DD-RSH-CAM predicts that triclinic C₈H₅ClN₄ in P-1 (pressurized to 3 GPa) has a calculated band gap of 4.51 eV. HSE gives monoclinic Mn₃FeB₃C in Pm (biaxially strained by +1.6% in the (001) plane) (remark: doubtful: it relaxed to a cell whose proportions differ from the given one's by over 8%) a volume of 9.2 Å3/atom. HSE06+D3(BJ) gives triclinic C₁₂H₁₀CuN₁₂ in P-1 (biaxially strained by -0.75% in the (001) plane) a calculated band gap of 3.76 eV. PET-OMat-S (machine-learned potential) predicts that half-Heusler VCoGe has an incompressibility of 164 GPa. GGA-PBEsol predicts that rhombohedral BiAlO3 in R3c (+0.5% biaxial strain in the (11-20) plane) has a volume of 11.1 Å3/atom. r²SCAN gives hexagonal close-packed tantalum a volume of 18.5 Å3/atom. When Ta (P-421m) is measured, the volume is 18.34 Å³/atom (diffraction). GGA-PBEsol predicts that CoPt6Sn in P4/mmm has a speed of sound (longitudinal, polycrystalline) of 4.317 km s⁻¹, a transverse sound velocity vt of the polycrystalline aggregate of 2.022 km s⁻¹ and a Debye temperature from elastic constants of 274.1 K. SevenNet-l3i5 (machine-learned potential) predicts that monoclinic ordered Hf₀.₅Zr₀.₅Si₂C₃ in Cm (biaxially strained by +1% in the (001) plane) has a volume of 12.2 Å3/atom. rVV10 predicts that C8H9NOS in P-1 (at 4.5 GPa) (remark: doubtful) has an effective mass of electrons of 3.05 m_0. DFT-LDA gives Cd2Hg2STe3 in P3m1 an enthalpy of formation of -0.25 eV per atom. DFT-LDA predicts that monoclinic Au₂N₂C₂SO in Pm has a calculated minimum direct energy gap of 1.753 eV. GGA-PBEsol gives orthorhombic Lu₂Cu₂SrPbS₆ in Amm2 an effective mass of electrons of 0.62 m_0.